Simulation summary

Cd2SeTe in Pmm2, neutral Te vacancy (site 1 of 3), 24-atom cell by GGA-PBEsol -> calculated largest gap near EF 0.670 eV, calculated E_LUMO − E_HOMO 0.670 eV
hexagonal barium aluminate in P6322, substitutional arsenic impurity at the oxygen site (5-fold site), 12.5% As by HSE -> calculated largest gap near EF 2.213 eV, calculated E_LUMO − E_HOMO 1.306 eV, total spin moment per cell 1 Bohr magnetons, largest atomic spin magnetic moment 0.460 Bohr magnetons [experiment: undoped BaAl2O4 (P63): band gap 5.8 eV (approximate)]
monoclinic ordered Hf0.5Ti0.5S2 in P21/m, neutral sulfur vacancy (next to 2 Hf and 1 Ti), 36-atom cell by r2SCAN+D3(BJ) -> calculated largest gap near EF 0.727 eV, calculated E_LUMO − E_HOMO 0.000 eV
Zn2Si3O8 in C2/m, neutral Si interstitial, 26-atom cell by HSE12s -> calculated largest gap near EF 2.242 eV, calculated E_LUMO − E_HOMO 1.566 eV
monoclinic Ga2Al4N3P3 in Cm by HSE -> calculated largest gap near EF 1.068 eV, calculated E_LUMO − E_HOMO 1.068 eV
monoclinic Zn3In2Ge3N8 in Pm, neutral nitrogen vacancy (site 6 of 8), 32-atom cell by HSE (remark: doubtful) -> calculated largest gap near EF 1.349 eV
monoclinic ordered Cd0.375Zn0.625S0.625Se0.375 in Cm, substitutional arsenic impurity at the selenium site (next to 2 Cd and 2 Zn), 1 in 6 by HSE -> calculated largest gap near EF 1.372 eV, calculated E_LUMO − E_HOMO 0.000 eV
monoclinic Rb2Ag4S3 in C2/m by MS0 -> calculated largest gap near EF 0.374 eV, calculated E_LUMO − E_HOMO 0.374 eV
Chevrel-phase Mo3Se4 by HSE -> calculated largest gap near EF 1.494 eV, calculated E_LUMO − E_HOMO 0.165 eV [experiment: band gap 0 eV (Chevrel phase, a metal, no gap)]
Cd3Zn4Te7 in R3m, In substituting for Cd (site 2 of 3), 1 in 9 by optB86b-vdW -> calculated largest gap near EF 0.490 eV, calculated E_LUMO − E_HOMO 0.000 eV
zircon scandium vanadate, substitutional arsenic impurity at the vanadium site, 1 in 8 by HSE -> calculated largest gap near EF 4.411 eV, calculated E_LUMO − E_HOMO 4.411 eV [experiment: undoped ScVO4 (I41/amd): optical gap 3.49 eV (77 K, lowest band of the luminescence excitation spectrum)]
orthorhombic ordered Mg0.5Zn0.5O in Cmmm by GGA-PBEsol -> calculated largest gap near EF 1.803 eV, calculated E_LUMO − E_HOMO 1.803 eV [experiment: Mg0.5Zn0.5O (alloy): band gap 4.5 eV (film)]